Simulation summary

Q: What does r²SCAN+SOC give for monoclinic Cu$_3$GaAl$_2$Se$_6$ (C2) (remark: The undoped crystal's own electrons and holes change the coefficient by 10 μV/K or more up to 10¹⁸ per cm³ at 900 K, and the second set's often at heavier doping and lower temperature too. Those values hang on the gap, and on giving electrons and holes the same relaxation time. r2SCAN usually makes a gap too narrow. HSE06 gives these bands a gap of 1.87 eV)?
A: The intrinsic conductivity normalised by the scattering time τ along the axis of highest σ at 600 K is 9.6e-05 ×10¹⁸ per Ω m s, the intrinsic conductivity normalised by the scattering time τ along the axis of highest σ at 900 K is 0.0070 ×10¹⁸ per Ω m s, the σ/τ (no doping, second principal direction, T = 600 K) is 9.3e-05 ×10¹⁸ per Ω m s, the σ/τ (no doping, second principal direction, T = 900 K) is 0.0070 ×10¹⁸ per Ω m s, the undoped σ/τ along the least conducting axis at 600 K is 8.7e-05 ×10¹⁸ per Ω m s and the undoped σ/τ along the least conducting axis at 900 K is 0.0063 ×10¹⁸ per Ω m s.

Q: What does DFT (r2SCAN) give for orthorhombic Ca$_3$MoN$_4$ (Pmn2$_1$)?
A: The electronic dielectric constant is 4.97, the ε$_0$ − ε$_∞$ is 5.88, the refractive index is 2.23, the birefringence Δn is 0.043, the reflectance in the transparent region below the gap is 0.145 and the α$_e$ is 17.8 Å³ per formula unit.

Task: estimate the HSE06+SOC result for electrons in Sr5OS4 (I4).
Answer: thermoelectric power (TEP) at 600 K with doping of 1e+18 per cubic centimetre -600 μV K⁻¹, thermoelectric power (TEP) at 600 K with doping of 1e+19 per cubic centimetre -402 μV K⁻¹, thermoelectric power (TEP) at 600 K with doping of 1e+20 per cubic centimetre -211 μV K⁻¹ and thermoelectric power (TEP) at 600 K with doping of 1e+21 per cubic centimetre -58 μV K⁻¹

Task: estimate the r²SCAN+U result for CaLaBiFeO6 (Pc).
Answer: DOS-weighted average phonon frequency ω$_{av}$ 268 cm-1, first-moment Debye temperature 515 K, largest frequency gap in the phonon band structure 40 cm-1, ZPE 49.9 meV/atom and c$_v$ at 298 K 0.394 kJ/(kg K)

Q: What does r²SCAN+rVV10 give for Ba3BiO3Cl3 (Pnma) (at 300 K)?
A: The 50% quantile of the κ$_L$-weighted phonon frequency distribution for a 100 nm grain size is 30 cm-1 and the 90% quantile of the κ$_L$-weighted phonon frequency distribution for a 100 nm grain size is 142 cm-1.

Q: What does r²SCAN+U give for trigonal NiSbAsO$_6$ (P-31c)?
A: The average frequency weighted by the Ni partial VDOS is 185 cm-1, the average frequency weighted by the Sb partial VDOS is 243 cm-1, the average frequency weighted by the As partial VDOS is 317 cm-1 and the average frequency weighted by the O partial VDOS is 508 cm-1.

Q: What does DFT (r2SCAN) give for perovskite gadolinium scandate (absolute temperature 600 K)?
A: The cubic anharmonicity of the forces at classical thermal amplitudes as a percentage of the harmonic term is 20, the % of heat-carrying phonon scattering from 4ph processes is 22 and the coherences' conductivity κ$_C$ as a percentage of total lattice thermal conductivity is 29.

Q: What does DFT (r2SCAN) give for monoclinic SiP2O7 (P21/c)?
A: The % change in a per 1% change in cell volume is 0.37, the percentage b-axis strain at 1% volumetric strain is 0.31 and the percent change in lattice parameter c per 1% change in volume is 0.33.

Q: What does r²SCAN+rVV10 give for tetragonal BiMgO$_2$F (P4mm)?
A: The phonon free energy F$_{ph}$(50 K) is 58 meV/atom, the phonon free energy F$_{ph}$(100 K) is 56 meV/atom, the phonon free energy F$_{ph}$(200 K) is 44 meV/atom, the phonon free energy F$_{ph}$(298 K) is 24 meV/atom, the phonon free energy F$_{ph}$(600 K) is -74 meV/atom and the phonon free energy F$_{ph}$(1000 K) is -260 meV/atom.

Task: estimate the r²SCAN+U result for monoclinic La$_2$ZnVO$_6$ (P2$_1$/c).
Answer: one-dimensional rms displacement of La atoms at 0 K 0.034 Å, one-dimensional rms displacement of Zn atoms at 0 K 0.040 Å, one-dimensional rms displacement of V atoms at 0 K 0.037 Å and one-dimensional rms displacement of O atoms at 0 K 0.058 Å

Task: estimate the r²SCAN+rVV10 result for triclinic TeSeF (P-1) (absolute temperature 300 K).
Answer: frequency ω at which the normalized cumulative κ$_L$ reaches 50% 51 cm-1 and frequency ω at which the normalized cumulative κ$_L$ reaches 90% 134 cm-1

Task: estimate the HSE06+SOC result for electrons in orthorhombic Rb$_2$LiAsO$_4$ (Cmc2$_1$).
Answer: thermoelectric power (TEP) at 600 K with doping of 1e+18 per cubic centimetre -481 μV K⁻¹, thermoelectric power (TEP) at 600 K with doping of 1e+19 per cubic centimetre -286 μV K⁻¹ and thermoelectric power (TEP) at 600 K with doping of 1e+20 per cubic centimetre -115 μV K⁻¹

Task: estimate the DFT (r2SCAN) result for triclinic BaSiB$_2$Se$_6$ (P1) (remark: signs depend on the cell's orientation).
Answer: piezoelectric strain coefficient d$_{21}$ 0.1 pC/N, piezoelectric strain coefficient d$_{22}$ 0.4 pC/N, piezoelectric strain coefficient d$_{23}$ 0.0 pC/N, piezoelectric strain coefficient d$_{24}$ 11.6 pC/N, piezoelectric strain coefficient d$_{25}$ 1.3 pC/N and piezoelectric strain coefficient d$_{26}$ -18.0 pC/N

Task: estimate the DFT (r2SCAN) result for orthorhombic ordered PbZr$_{0.4}$Ti$_{0.6}$O$_3$ (Pmm2).
Answer: powder SHG coefficient 13.2 pm/V, max. d$_{SHG}$ (all polarizations parallel) 16.2 pm/V and Miller's rule coefficient Δ 0.119 pm/V

Q: What does r²SCAN and r²SCAN+rVV10 give for rhombohedral HfZr$_3$Se$_8$ (R-3m)?
A: The electronic dielectric constant is 9.83, the ε$_0$ − ε$_∞$ is 28.1, the refractive index is 3.14, the birefringence Δn is 1.134, the reflectance in the transparent region below the gap is 0.267 and the α$_e$ is 56.1 Å³ per formula unit.

Task: estimate the DFT (r2SCAN) result for cubic CuCo$_4$AlSe$_8$ (F-43m).
Answer: mean on-site interatomic force constant (IFC) for Cu 69 N/m, mean on-site interatomic force constant (IFC) for Co 223 N/m, mean on-site interatomic force constant (IFC) for Al 161 N/m and mean on-site interatomic force constant (IFC) for Se 168 N/m

Q: What does DFT (PBEsol) give for hexagonal gadolinia (P-3m1) (remark: without LO-TO splitting)?
A: The ω$_{max}$(Γ) is 471 cm-1.
Measurements on Gd2O3 (Ia-3) find a highest zone-centre phonon of 569 cm⁻¹ (powder, Raman).

Task: estimate the r²SCAN+rVV10 result for orthorhombic Cs$_2$Pt$_3$NpS$_6$ (Fmmm) (remark: has imaginary modes; without LO-TO splitting).
Answer: ω$_{max}$(Γ) 376 cm-1

Task: estimate the DFT (r2SCAN) result for monoclinic ordered MgHf$_{0.5}$Zr$_{0.5}$N$_2$ (P2/m).
Answer: largest phonon frequency in the Brillouin zone 682 cm-1, highest longitudinal-optic mode frequency at the Brillouin zone centre 676 cm-1, DOS-weighted average phonon frequency ω$_{av}$ 366 cm-1, first-moment Debye temperature 702 K, largest frequency gap in the phonon band structure 0 cm-1 and ZPE 68.0 meV/atom

Task: estimate the r²SCAN+rVV10 result for trigonal Mg$_2$Al$_2$Se$_4$S (P-3m1) (absolute temperature 600 K).
Answer: median MFP of heat-carrying phonons 10 nm, median velocity of the phonons responsible for heat conduction 2.4 km/s and κ-weighted median phonon relaxation time 4.2 ps

Q: What does HSE06+SOC give for holes in orthorhombic Cs$_2$SiAs$_2$ (Ibam)?
A: The (S²σ/τ)_max at T = 300 K is 4.2 ×10¹⁰ W/(m K² s), the (S²σ/τ)_max at T = 600 K is 12 ×10¹⁰ W/(m K² s) and the (S²σ/τ)_max at T = 900 K is 19 ×10¹⁰ W/(m K² s).

Q: What does HSE06+SOC give for holes in orthorhombic AgHfF$_5$ (Immm)?
A: The thermoelectric power (TEP) at 900 K with doping of 1e+18 per cubic centimetre is 824 μV K⁻¹, the thermoelectric power (TEP) at 900 K with doping of 1e+19 per cubic centimetre is 626 μV K⁻¹, the thermoelectric power (TEP) at 900 K with doping of 1e+20 per cubic centimetre is 427 μV K⁻¹ and the thermoelectric power (TEP) at 900 K with doping of 1e+21 per cubic centimetre is 226 μV K⁻¹.

Q: What does DFT (r2SCAN) give for orthorhombic Sr$_2$YCu$_2$AlO$_7$ (Ima2)?
A: The calculated energy gap of the non-polar reference is 0.42 eV.

Task: estimate the r²SCAN+SOC result for holes in orthorhombic silver tetrachloropalladate (Cmce) (remark: The undoped crystal's own electrons and holes change the coefficient by 10 μV/K or more up to 10¹⁸ per cm³ at 900 K, and the second set's often at heavier doping and lower temperature too. Those values hang on the gap, and on giving electrons and holes the same relaxation time. r2SCAN usually makes a gap too narrow. HSE06 gives these bands a gap of 2.32 eV).
Answer: thermoelectric power (TEP) at 900 K with doping of 1e+18 per cubic centimetre 668 μV K⁻¹, thermoelectric power (TEP) at 900 K with doping of 1e+19 per cubic centimetre 558 μV K⁻¹, thermoelectric power (TEP) at 900 K with doping of 1e+20 per cubic centimetre 363 μV K⁻¹ and thermoelectric power (TEP) at 900 K with doping of 1e+21 per cubic centimetre 173 μV K⁻¹